Computed values

* SnAl2 (Immm), +1.6% isotropic strain within the (010) plane: r²SCAN+D3(BJ) electronic DOS in a window of about ±0.2 eV centered on the Fermi energy 0.438 states/eV per atom, mean Fermi velocity ⟨vF⟩ 14.65 10⁵ m/s
* AgAlO2 (R3m), under 4.5 GPa: RPBE+D3+SOC reciprocal of the direction-averaged inverse hole effective mass 1.624 m_0
* ZnTe: bond-order (force field) longitudinal wave speed cL in a polycrystal 3.841 km/s, vt (polycrystal) 1.894 km/s, Debye temperature from elastic wave velocities 210.1 K [measured: longitudinal speed of sound = 3.8 km/s (298 K), Debye temperature = 225 K (from low-temperature elastic constants, on a single crystal)]
* Cs4TiGeCl12 (R-3m): HSE06 calculated Eg^dir 3.671 eV
* Na2MnGe2O6 (Fdd2): PBE+U volume per atom 15 A^3/atom
* CrPt2CoO4 (C2/m): PBEsol smallest first-neighbour distance of oxygen 1.907 Å, maximum first-shell bond length around oxygen 1.998 Å
* Al3Ir (P63/mmc): LDA electronic DOS in a window of about ±0.2 eV centered on the Fermi energy 0.283 states/eV per atom
* ScInNb2S4Se4, sheet, +4% biaxial strain in its plane: r2SCAN elastic strain energy 22.26 meV per atom, average in-plane stress σ2D (+ tensile, − compressive) 2.204 N/m
* ZrSSe (P3m1), lattice fixed to that of SnSSe: PBE+D3(BJ) calculated Eg^dir 1.176 eV
* K2PtH4 (I4/mmm): PBE calculated band-gap energy 2.6 eV
* TiB (Pnma), (001) biaxial strain, ε∥ = +1%, ε⊥ = 0: LDA mean NN distance 2.064 Å, smallest first-neighbour distance of boron 1.800 Å, maximum first-shell bond length around boron 1.800 Å
* ferroelectric LiTaO3 (R3c), +3.6% isotropic strain within the (0001) plane: PBE lattice strain perpendicular to the (0001) planes -1.834 %
* ordered Cd0.5Zn0.5S (P-4m2), -3% isotropic strain within the (001) plane: PBE lattice strain perpendicular to the (001) planes 3.692 %
* ordered GaP0.75As0.25 (Amm2), under 3 GPa: PBE maximum first-shell bond length around arsenic 2.425 Å, ΔV/V0 -3.720 %
* Sc3HfCu8 (R3m): BLYP (remark: doubtful: it includes the strain energy of another functional's geometry) formation energy per atom -0.2 eV atom⁻¹
* SnGe2SiO8 (Cmmm): r2SCAN volume per atom 10 A^3/atom